PBE predicts that Nb3TiSi2C6 (space group P3m1) has an average volume per atom of 13 Å³/atom.
MACE-MPA-0 (machine-learned potential) gives Co4Fe (space group I4/mmm) (-2% uniaxial strain along [100]) an average volume per atom of 11 Å³/atom.
r²SCAN predicts that SnCsIBr2 (space group P4/mmm) (+1% uniaxial strain along [110]) has an average volume per atom of 43 Å³/atom.
bond-order (force field) predicts that zinc blende GaAs (space group F-43m) has an average volume per atom of 23 Å³/atom. Experimentally, it has a volume of 22.59 Å³/atom (diffraction).
LDA gives BN (space group Fmm2) (+1.2% biaxial strain in the (010) plane) an average volume per atom of 9 Å³/atom. As measured, unstrained BN (F-43m) has a volume of 5.91 Å³/atom (diffraction).
PET-OMAD-S+D3(BJ) (machine-learned potential) gives Ti2SrBaO6 (space group Amm2) an average volume per atom of 12 Å³/atom.
PBE+D2 predicts that trigonal GeSb4Te7 has an average volume per atom of 31 Å³/atom.
rigid-ion Morse (force field) predicts that Ca2SrZr3O9 (space group P4/mmm) has an average volume per atom of 14 Å³/atom.
SCAN gives Cu2AgSb (space group F-43m) an average volume per atom of 16 Å³/atom.
SCAN gives PbSn2Si5 (space group P-42m) an average volume per atom of 25 Å³/atom.
PET-MAD-S 1.6 (machine-learned potential) gives hexagonal-diamond Ge (space group P63/mmc) (started as lonsdaleite) an average volume per atom of 23 Å³/atom. As measured, Ge (Fd-3m) has a volume of 22.64 Å³/atom (298 K, diffraction).
PBE predicts that Hf3Sn3N8 (space group R-3m) has an average volume per atom of 14 Å³/atom.
r²SCAN predicts that CrTa2N3 (space group P-6m2) (at 4 GPa) (remark: doubtful) has an average volume per atom of 10 Å³/atom.
PBEsol gives AlGa5N6 (space group R3) (-0.5% uniaxial strain along [0001]) an average volume per atom of 11 Å³/atom.
PBEsol predicts that Fe4GeSi3 (space group R3) has an average volume per atom of 11 Å³/atom.
Stillinger-Weber (force field) predicts that cubic ZnSe (-1% uniaxial strain along [111]) has an average volume per atom of 23 Å³/atom. Measurements on unstrained ZnSe (F-43m) find a volume of 22.76 Å³/atom (diffraction).